Calculated properties

With r2SCAN meta-GGA, we obtain for LiSc2Al3 (space group #166) a volume of 18.0 Å³ per atom. Calculations on HfONH (space group #113) with r²SCAN+D4 yield a volume of 8.8 Å³ per atom. Calculations on ZnFeO2 (space group #33) with PBE+U yield a volume of 12.7 Å³ per atom. With r2SCAN meta-GGA, we obtain for NaNiFeO4 (space group #10) a volume of 11.1 Å³ per atom. With r2SCAN meta-GGA, we obtain for CaEu2H6 (space group #189) a volume of 12.7 Å³ per atom. Calculations on LiNiOsO4 (space group Imma) with r²SCAN+U yield a volume of 10.9 Å³ per atom. Calculations on LiCrVTe3 (space group P-31m) with r²SCAN+rVV10 yield a volume of 22.5 Å³ per atom. With r2SCAN meta-GGA, we obtain for Li4OsO5 (space group #87) a volume of 8.6 Å³ per atom. With HSE06 hybrid DFT, we obtain for BiOF (space group I4122) a volume of 37.0 Å³ per atom. Measurements on BiOF (P4/nmm) find a volume of 14.57 Å³/atom (diffraction). Calculations on K2BaTiSe4 (space group #70) with DFT (PBE) yield a volume of 34.0 Å³ per atom. With r²SCAN+rVV10, we obtain for KBa2GdTe4 (space group I-4m2) a volume of 39.0 Å³ per atom. Calculations on K2PdH6 (space group #225) with r2SCAN meta-GGA yield a volume of 14.9 Å³ per atom. With DFT (PBE), we obtain for NiMo3Te4 (space group #2) a volume of 23.2 Å³ per atom. With r²SCAN+rVV10, we obtain for NaLiGeS3 (space group #4) a volume of 22.2 Å³ per atom. Calculations on RuMoCl6 (space group #146) with r²SCAN+U yield a volume of 24.9 Å³ per atom. With r2SCAN meta-GGA, we obtain for CrNiRh (space group #44) a volume of 12.4 Å³ per atom. Calculations on MnFe2N3 (space group #36) with r2SCAN meta-GGA yield a volume of 11.0 Å³ per atom. Calculations on BaMgSnS4 (space group #82) with DFT (PBE) yield a volume of 28.8 Å³ per atom. With DFT (PBE), we obtain for copper chromium selenophosphate (space group #146) a volume of 26.7 Å³ per atom. With DFT (PBE), we obtain for Ti4Sb3 (space group I-43d) a volume of 19.8 Å³ per atom. With DFT (PBE), we obtain for half-Heusler TaCoSn a volume of 17.7 Å³ per atom. Calculations on MnFeCoAs (space group #63) with r2SCAN meta-GGA yield a volume of 13.6 Å³ per atom. With r2SCAN meta-GGA, we obtain for CaZnGe (space group #194) a volume of 21.6 Å³ per atom. With r2SCAN meta-GGA, we obtain for RaBa2FeO5 (space group #140) a volume of 17.6 Å³ per atom.